Simulation summary

## Au3 Pd2 Sn2 [C2/m], (001) surface, film 7.7 angstroms in thickness
GGA-PBEsol results
E_surf: 1.09 J/m2

## La1 Pd2 Sn2 [C2/m]
PET-OMat-S (machine-learned potential) results
enthalpy of formation: -0.78 eV atom⁻¹

## CsCl-type iron monosilicide, Bi substituting for Si (Bi_Si), 1 out of 16
AM05 results
remark: doubtful: the average over energy may be far from the value at the Fermi level itself, and can even change the other way
density of states within about 0.4 eV of the Fermi energy: 0.654 states/eV per atom

## vanadium dioxide (VO2) [Pbca]
GGA-PBEsol results
enthalpy of formation: -2.42 eV atom⁻¹
measured: V2O4 (P21/c): formation enthalpy = -342 kcal/mol (298 K)

## Nb1 Ni1 Ti1 [Ima2], neutral Nb vacancy (V_Nb), 24-atom supercell
SG4 results
density of states within about 0.4 eV of the Fermi energy: 1.138 states/eV per atom

## Hf3 S4 Se4 Ta1 [Cm], neutral Se vacancy (V_Se) (site 1 of 4), 24-atom supercell
r2SCAN+D3(BJ) results
density of states within about 0.4 eV of the Fermi energy: 0.347 states/eV per atom

## Sn2 V1 [I4/mcm]
r2SCAN meta-GGA results
V/N: 20.1 Å^3/atom
measured: Sn2 V1 (Fddd): volume = 20.24 Å³/atom (diffraction)

## Ga4 Mo3 [Immm]
r2SCAN meta-GGA results
enthalpy of formation: 0.06 eV atom⁻¹

## Co4 Ir1 Zr1 [F-43m], Rh substituting for Co (Rh_Co), 1 out of 16
r2SCAN meta-GGA results
density of states within about 0.4 eV of the Fermi energy: 0.984 states/eV per atom
spin polarization near E_F: -57.10 %
total spin moment per cell: 27.3 μ_B
maximum site-projected spin moment: 1.802 μ_B

## Ga8 S5 Se3 [P1]
MS0 results
calculated largest gap near E_F: 1.849 eV
calculated HOMO-LUMO energy gap ΔE_HL: 1.849 eV

## Ag2 Cd1 Cu3 [Cmmm]
MACE-MPA-0 (machine-learned potential) results
remark: doubtful: it relaxed to a cell whose proportions differ from the given one's by over 8%
enthalpy of formation: 0.09 eV atom⁻¹

## Rb2MnHgCl6 [R-3], neutral Rb vacancy, 30-atom cell, from the pure elements
r2SCAN+rVV10 results
remark: not the ground state
defect formation energy: 4.73 eV

## Al1 Ir1 Mn1 Nb1 [F-43m], (110) surface, film 8.6 angstroms in thickness
GGA-PBEsol results
nearest-neighbor distance averaged over all atoms: 2.576 Å
separation of the film's two opposite outermost atomic planes: 6.661 Å
shortest nearest-neighbor distance: 2.525 Å

## stannite-type Cu2CdGeTe4, Mn substituting for Cd (Mn_Cd), 1 out of 5
r2SCAN meta-GGA results
substitution energy E_sub: -0.04 eV

## Ge1 Si1 Te2 Y4 [P2/m], Se substituting for Te (Se_Te) (site 1 of 2), 1 out of 8
r2SCAN meta-GGA results
density of states within about 0.4 eV of the Fermi energy: 0.164 states/eV per atom

## Pt1 S2 Sn1 Te2 [P3m1], As substituting for S (As_S) (site 1 of 2), 1 out of 8
r2SCAN+D3(BJ) results
density of states within about 0.4 eV of the Fermi energy: 0.213 states/eV per atom

## CaSc2Zr3N6 [P-1], Bi substituting for Zr (site 2 of 2), 1 in 9
MACE-MPA-0 (machine-learned potential) results
substitution energy E_sub: 6.46 eV

## Mg1 Pb3 S3 Se1 [R3m], neutral Mg-on-Pb antisite (Mg_Pb) (site 1 of 3), 32-atom cell, chemical potentials of the pure elements
MACE-MPA-0 (machine-learned potential) results
defect formation energy: -1.24 eV

## C2 N5 Ti7 [R-3m], O substituting for N (O_N) (site 2 of 3), with 20% oxygen
PBEsol+DMFT results
largest paramagnetic-state d-shell local moment at long times: 0.206 μ_B
maximum equal-time d-shell moment: 1.505 μ_B

## CaRh2GaGe [I4mm], (100) surface, 10.4 Å film
HSE06 hybrid DFT results
E_vac − E_F: 4.00 eV

## AlBiS2 [P2/c], (110) surface, 9.6 Å film
WC results
remark: doubtful: it includes the strain energy of another functional's geometry
E_surf: 0.77 J/m2

## Ge2 Ni1 Zr6 [P-62m]
PET-OMat-S (machine-learned potential) results
V/N: 19.7 Å^3/atom

## Mo1 O4 Zr1 [Cmmm], (100) surface, film 13.4 angstroms in thickness
r2SCAN meta-GGA results
magnetization M: 0.33 μB/atom

## Mo1 S4 W1 [Cm], isolated sheet, 2 layers thick
r2SCAN+D3(BJ) results
remark: doubtful
E_vac − E_CBM: 4.24 eV